DFT results

According to DFT (PBE), Hf5CN4 (R-3m, rhombohedral) has a cell length a of 3.227 angstrom, a unit-cell parameter c of 39.41 angstrom, a mass density of 13.46 g/cm3, a mean NN distance of 2.268 angstrom, a d_min(N–first shell) of 2.263 angstrom and a distance from nitrogen to the furthest atom in its first coordination sphere of 2.319 angstrom.
According to optB88-vdW, a 2D slab of HfSiTe (hafnium silicon telluride) (remark: doubtful) has an average DOS within approximately ±0.2 eV of the Fermi level of 0.296 states/eV per atom.
According to DFT (PBEsol), NaLaPb2O6 (I-42m, tetragonal) has a volume of 14.4 A^3/atom.
At the DFT (PBE) level, KLaTi2O6 (Pmm2, orthorhombic) (remark: doubtful) shows an electron effective mass of 0.97 m_0.
At the DFT (PBEsol) level, ordered Ge0.5SiSn0.5C (Cm, monoclinic) (-3% uniaxial strain along [001]) shows a cell length a of 11.44 angstrom, a b-axis lattice constant of 3.486 angstrom, a unit-cell parameter c of 4.911 angstrom, a mass density of 5.036 g/cm3, a mean NN distance of 2.013 angstrom and a d_min(Si–first shell) of 1.882 angstrom.
At the DFT (PBEsol) level, HfNbTi2O8 (Cmm2, orthorhombic) (-1% uniaxial strain along [100]) shows an average DOS within approximately ±0.4 eV of the Fermi level of 0.345 states/eV per atom, a degree of spin polarisation around EF of 40.14 %, a highest spin moment of any atom of 0.296 μB, an energy relative to the unstrained structure of 1.561 meV/atom and a uniaxial stress σ (positive in tension) of -4.184 GPa.
At the PET-OMat-S (machine-learned potential) level, Ni3Sn2Sb2 (C2/m) (+1% uniaxial strain along [001]) shows a volume of 18.5 A^3/atom.
At the DFT (PBE) level, Pt2Si3 (P6_3/mmc, hexagonal) (+2.4% biaxial strain in the (0001) plane) shows a softest optical mode frequency at q = 0 (negative if unstable) of -34.36 cm-1.
At the DFT (PBEsol) level, Cr2Nb4C3 (P-3m1) (on the lattice of Ta2Nb4C3) shows a net magnetic moment μ of 0.00 μB/atom.
At the PBE+D3(BJ) level, ordered MoS0.75SeTe0.25 (Cm, monoclinic) (+1.6% uniaxial strain along [010], other dimensions held) shows a calculated bandgap energy of 0.51 eV.
According to PET-OMAD-S (machine-learned potential), LaYN2 (P4/mmm, tetragonal) has an energy relative to the C2/m ordering of 69.47 meV/atom.
At the r2SCAN meta-GGA level, NbH (niobium monohydride) (I4/mmm, tetragonal) (+0.75% biaxial strain in the (001) plane) shows a volume of 10.1 A^3/atom.
At the MACE-MPA-0 (machine-learned potential) level, Nb2AlC MAX phase (P6_3/mmc, hexagonal) shows a volume of 14.8 A^3/atom.
According to DFT (PBE), PbSiGe2 (Pmm2) (+3% uniaxial strain along [100]) has a distance from lead to the furthest atom in its first coordination sphere of 2.735 angstrom and a mean strain normal to the load axis of -0.743 %.
At the PBE+U level, EuPt6B4 (P-3m1, trigonal) shows a cell length a of 6.166 angstrom and a unit-cell parameter c of 5.320 angstrom.
At the DFT (PBEsol) level, ordered InGa0.5Al0.5O3 (R3, rhombohedral) shows a volume of 10.9 A^3/atom.
According to DFT (PBE), VReSe4 (P-6m2) (on the lattice of MoReSe4) has a calculated bandgap energy of 0.00 eV.
According to HSE06 hybrid DFT, KLaTiO4 (P4/nmm, tetragonal) (+0.8% biaxial strain in the (001) plane) has a calculated minimum vertical band gap of 4.205 eV. In experiments on unstrained KLaTiO4 (P4/nmm), the band gap is 4.09 eV (powder).
According to DFT (PBE), ordered TiTa0.5Nb0.5N2 (P2/m, monoclinic) (at 4 GPa) has a cell length a of 5.277 angstrom, a b-axis lattice constant of 3.040 angstrom, a unit-cell parameter c of 5.316 angstrom, a mass density of 8.781 g/cm3, a mean NN distance of 2.138 angstrom and a d_min(Nb–first shell) of 2.201 angstrom.
At the PBE+U level, Ag4CrFe3O8 (C2/m) shows a highest spin moment of any atom of 4.260 μB.
According to DFT (PBE), ordered Ge0.25Si0.75 (C2/m, monoclinic) (+1.5% uniaxial strain along [100], other dimensions held) has an energy relative to the unstrained structure of 2.525 meV/atom and a uniaxial stress σ (positive in tension) of 2.524 GPa.
According to PET-MAD-S 1.6 (machine-learned potential), B2Al3P4As (R3m, rhombohedral) has an arithmetic mean of the Voigt and Reuss shear moduli of 63.09 GPa, a VRH-averaged elastic modulus E of 154.6 GPa, an elastic constant C11 of 168.6 GPa, an elastic constant C12 of 43.22 GPa, an elastic constant C13 of 47.50 GPa and an elastic constant C33 of 242.1 GPa.
At the DFT-LDA level, InGaZnO4 (IGZO) (R3m, rhombohedral) (-4.5% uniaxial strain along [0001]) shows a mean strain normal to the load axis of 1.614 %.
At the DFT (PBEsol) level, Tl2Ba2CuO6 (Tl2201) (I4/mmm, tetragonal) (+1.5% biaxial strain in the (100) plane) (remark: doubtful) shows an average DOS within approximately ±0.4 eV of the Fermi level of 0.117 states/eV per atom.